Cs₂ZnSnTe₃Se (Cm, monoclinic) by PET-OMat-S (machine-learned potential) → volume 39.1 Å³/atom
BaAg₂Ga₃ (P6/mmm, hexagonal) by HSE06 → volume 21.8 Å³/atom
Co₅GeSi₄ (P4/m, tetragonal) by r²SCAN → volume 10.8 Å³/atom
CoNiSi₂ (Pmc2₁, orthorhombic) by MACE-MPA-0 (machine-learned potential) → volume 11.9 Å³/atom
ZnHfO3 (Pnma) by MACE-MPA-0 (machine-learned potential) → volume 11.6 Å³/atom
chalcopyrite AgAlSe₂ by LDA → volume 23.6 Å³/atom [experimental value: volume 23.83 Å³/atom (diffraction)]
Ca₂V₂O₇ (C2/m, monoclinic) by MACE-MPA-0 (machine-learned potential) → volume 15.5 Å³/atom
Ti₂V₂SiC₂ (C2/m, monoclinic) by MACE-MPA-0 (machine-learned potential) (remark: doubtful: it relaxed to a cell whose proportions differ from the given one's by over 8%) → volume 13.2 Å³/atom